At the DFT (r2SCAN) level, Sc₃GaC (Pm3̄m) shows a magnetic moment of 0.0 μB/atom.
According to DFT (r2SCAN), LiYBi2 (P4/nmm) has a formation energy of -0.7 eV/atom.
At the DFT (r2SCAN) level, HfRuP (Pnma) shows a formation energy of -1.2 eV/atom.
Experimentally, Au0.8Pt0.2 (alloy, Fm-3m) has a resistivity of 25 μΩ cm (293 K). At the DFT (r2SCAN) level, PtAu4 (I4/m) shows a resistivity at 300 K of 3 μΩ cm.
At the DFT (r2SCAN) level, Mg2InB2 (P63/mmc) (spin-orbit: if heavy) shows a resistivity at 300 K of a square wire 8 nm wide in r2SCAN, with any correction for spin-orbit coupling of 17.3 μΩ cm.
At the DFT (r2SCAN) level, Ti₃MoC₃ (Cmcm) shows a resistivity at 300 K of 40 μΩ cm.
In the lab, HfTiO4 (orthorhombic alpha-PbO2 type, disordered, Pbcn) shows a formation enthalpy of -2034 kJ/mol (powder, 298 K, oxide-melt solution calorimetry with tabulated oxide enthalpies). At the DFT (r2SCAN) level, ordered Hf₀.₅Ti₀.₅O₂ (P2/c) shows a formation energy of -3.5 eV/atom.
According to r2SCANh, BaAu₂SiS₄ (C222₁) has a volume of 24 Å³/atom.